Li6PO5Br in F-43m by HSE06+BSE → E<sub>b</sub> (lowest direct exciton) 0.839 eV, lowest bright exciton energy 6.126 eV, index of refraction at 589 nm (excitons included) 1.784
TaRuO4 in Cmmm by RPA@r2SCAN → formation energy per atom -2.04 eV atom⁻¹
TlSe-type In<sub>0.5</sub>Ga<sub>0.5</sub>Te, under 4 GPa pressure by DFT (r2SCAN) → a-axis length 8.122 angstrom, c-axis lattice parameter 6.628 angstrom, mass density 6.680 g/cm^3, ⟨d<sub>NN</sub>⟩ 2.799 angstrom, minimum first-shell coordination distance d<sub>min</sub> of In 3.314 angstrom, longest In bond length in the first coordination shell 3.419 angstrom
FeMnNb<sub>4</sub>Ta<sub>4</sub> in Cmmm, No. 65 by DFT (r2SCAN) → density of states N(E) averaged over approximately E<sub>F</sub> ± 0.2 eV 0.682 states/eV per atom
Ti2RuNiAl2 in P-6m2 by OFR2 → formation energy per atom -0.51 eV atom⁻¹
SrBa<sub>3</sub>SbBr<sub>5</sub> in Imm2, No. 44 by DFT (r2SCAN) → mass density 4.164 g/cm^3, ⟨d<sub>NN</sub>⟩ 3.226 angstrom, a-axis length 4.933 angstrom, b lattice parameter 18.55 angstrom, average distance from Sr to its 6 nearest neighbors 3.211 angstrom, average distance from Ba to its 6 nearest neighbors 3.355 angstrom
Ca<sub>2</sub>SrNP in P4/mmm, No. 123 by HSE12 → calculated bandgap energy 1.46 eV
Al<sub>2</sub>Mo<sub>2</sub>C in P6<sub>3</sub>/mmc, No. 194 by DFT (r2SCAN) → V/N 14.5 Å³/atom
CsLiSnCl6 in P312 by PBEsol+D3(BJ) → formation energy per atom -1.58 eV atom⁻¹
Pt<sub>2</sub>PdZrSc<sub>2</sub> in C2/c, No. 15 by PET-OMat-S (machine-learned potential) → formation energy per atom -1.04 eV atom⁻¹
IrLu in P6<sub>3</sub>/mmc, No. 194, +2.4% strain applied along the [0001] axis by r2SCAN+D3(BJ)+SOC → V/N 21.3 Å³/atom; vs experimental value: unstrained IrLu (Pm-3m): volume = 18.50 Å³/atom (diffraction)
In3O4I in P4/mmm by DFT (PBEsol) → V/N 16.5 Å³/atom